Cu2 Mg1 Se2 [R-3m, No. 166] by HSE06 with spin–orbit coupling -> undoped carriers of each sign (900 K) 9.7e+15 per cm³
Ca2(CN2)F2 [P-3m1] by r2SCAN -> calculated band gap 4.54 eV
zincospiroffite (Zn2Te3O8) by r2SCAN -> formation energy -1.28 eV per atom; vs measured: formation enthalpy = -1722 kJ/mol (powder, 298.15 K, acid-solution calorimetry in 5 N HCl)
Au3 Hf1 [Pmmn, No. 59] by PBEsol with spin–orbit coupling -> plasma energy 4.4 eV, root mean square Fermi speed 0.58 ×10⁶ m/s, coupling weighted logarithmic mean phonon energy 9.3 meV, coupling weighted root mean square phonon energy 11 meV, lambda times mean square phonon energy 43 meV², phonon energy below which half of lambda lies 9.4 meV
ordered W0.5Mo0.5S2 [Cmm2, No. 35] by HSE06 with spin–orbit coupling -> undoped Seebeck coefficient (a, 900 K) -108 μV/K, undoped Seebeck coefficient (b, 900 K) 269 μV/K, undoped Seebeck coefficient (c, 900 K) -231 μV/K
ordered Cd0.125Zn0.875Se [F-43m, No. 216], hole carriers by r2SCAN with spin–orbit coupling -> Seebeck coefficient at 900 K (doping 1e+18 per cm³) 676 μV/K, Seebeck coefficient at 900 K (doping 1e+19 per cm³) 478 μV/K, Seebeck coefficient at 900 K (doping 1e+20 per cm³) 285 μV/K, Seebeck coefficient at 900 K (doping 1e+21 per cm³) 121 μV/K
C3 Ca3 Se1 [P-6m2, No. 187] by r2SCAN -> highest polar longitudinal frequency 1778 cm-1
Ge2 La1 Rh1 [Cmcm, No. 63] by r2SCAN -> mean linear thermal expansion (1000 K) 10.6 ppm/K, mean linear thermal expansion (1300 K) 10.6 ppm/K
La1 N4 P1 Zn2 [I-42m, No. 121] by r2SCAN -> static dielectric constant 16.7
BaHI (barium hydride iodide) [P4/nmm, No. 129] by r2SCAN+rVV10 -> calculated band gap 3.05 eV
gamma-Cu3Sn by r2SCAN -> strongest Raman line 130 cm-1
BaTe3 [P-421m] by r2SCAN with spin–orbit coupling (remark: The undoped crystal's own electrons and holes change the coefficient by 10 μV/K or more up to 10¹⁹ per cm³ at 900 K, and the second set's often at heavier doping and lower temperature too. Those values hang on the gap, and on giving electrons and holes the same relaxation time. r2SCAN usually makes a gap too narrow. HSE06 gives these bands a gap of 1.38 eV) -> undoped conductivity over relaxation time (600 K) 0.00064 ×10¹⁸ per Ω m s, undoped conductivity over relaxation time (900 K) 0.029 ×10¹⁸ per Ω m s